[DFT (PBEsol)] Th-Al compound ThAl2 (P6/mmm, No. 191): formation energy = -0.41 eV/atom; vs observed: formation enthalpy -140 kJ/mol (298 K, direct synthesis calorimetry)
[DFT (PBEsol)] HfTa6Al (Pm-3): formation energy = -0.02 eV/atom
[hybrid DFT (HSE06)] MgSi10C10 (R3m, No. 160): formation energy = -0.24 eV/atom
[DFT (r2SCAN)] Hf-Mo-Re compound Hf2MoRe (Fm-3m, No. 225): formation energy = -0.14 eV/atom
[DFT (r2SCAN)] potassium neodymium fluoride KNdF4 (P-6, No. 174): formation energy = -4.01 eV/atom
[DFT (r2SCAN)] osmium ditelluride (OsTe2) (Pnma, No. 62): formation energy = -0.08 eV/atom
[r2SCAN+U] MgCrRhO4 (Imma): formation energy = -2.11 eV/atom
[r2SCAN+U] Nb2V2O5 (C2/m): formation energy = -2.38 eV/atom
[r2SCAN+rVV10] CsCl-type YMg: formation energy = -0.12 eV/atom; vs observed: formation enthalpy -25.3 kJ/mol (by calorimetry)
[hybrid DFT (HSE06)] BaSrTi2O6 (P4/mmm): formation energy = -3.25 eV/atom
[r2SCAN+rVV10] K2CdSiO4 (Pca21): formation energy = -2.25 eV/atom
[r2SCAN+rVV10] RuAsSe (P-1, No. 2): formation energy = -0.53 eV/atom
[r2SCAN+rVV10] barium indium phosphide BaIn2P2 (R-3m, No. 166): formation energy = -0.76 eV/atom
[DFT (r2SCAN)] Fe-Pt-Zn compound FePt2Zn (P4/mmm, No. 123): formation energy = -0.48 eV/atom
[DFT (r2SCAN)] lanthanum iridium oxide La4Ir6O19 (I23, No. 197): formation energy = -1.90 eV/atom
[DFT (r2SCAN)] barium zirconium oxide Ba6ZrO8 (Fm-3m, No. 225): formation energy = -2.99 eV/atom
[DFT (r2SCAN)] LaThSc2Sb4 (R-3m): formation energy = -1.21 eV/atom
[B3LYP] Li5Al3B2Te10 (I-42d, No. 122): formation energy = -0.71 eV/atom
[r2SCAN+rVV10] HgSe2 (C2/c): formation energy = -0.05 eV/atom
[HSE06+D3] Zn2AsI (I-42d, No. 122): formation energy = -0.35 eV/atom
[DFT (r2SCAN)] Ag6Mg3Ge4O12 (C2/m, No. 12): formation energy = -1.61 eV/atom
[DFT (r2SCAN)] luzonite-type In0.25Ga0.75N: formation energy = -0.45 eV/atom
[DFT (r2SCAN)] Ta3AuAl2C (Fd-3m): formation energy = -0.56 eV/atom
[DFT (r2SCAN)] yttrium magnesium oxide Y3MgO (Pm-3m, No. 221): formation energy = -1.31 eV/atom
[DFT (r2SCAN)] C49-titanium disilicide: formation energy = -0.54 eV/atom; vs observed: TiSi2 (orthorhombic, Fddd): formation enthalpy -42.9 kcal/mol
[r2SCAN+rVV10] strontium cyanamide (SrCN2) (Pnnm, No. 58): formation energy = -1.01 eV/atom; vs observed: SrCN2 (phase not stated): formation enthalpy -72.5 kcal/mol (298 K)
[DFT (r2SCAN)] Li6La3Bi3Te4O24 (I4132): formation energy = -2.03 eV/atom
[DFT (r2SCAN)] lanthanum palladium oxide La2PdO4 (Cmce, No. 64): formation energy = -2.84 eV/atom
[hybrid DFT (HSE06)] Cs4TlZr7Ti4Nb7O42 (P1, No. 1): formation energy = -2.99 eV/atom
[r2SCAN+D4] Li2Ge2S5 (Pmm2, No. 25): formation energy = -0.81 eV/atom
[DFT (r2SCAN)] gallium(II) sulfide (GaS) (P-3m1, No. 164): formation energy = -0.77 eV/atom; vs observed: GaS (P63/mmc): formation enthalpy -46.4 kcal/mol (298 K, combustion calorimetry)
[DFT (PBEsol)] lithium magnesium gallium oxide LiMgGa10O16 (C2221, No. 20): formation energy = -1.99 eV/atom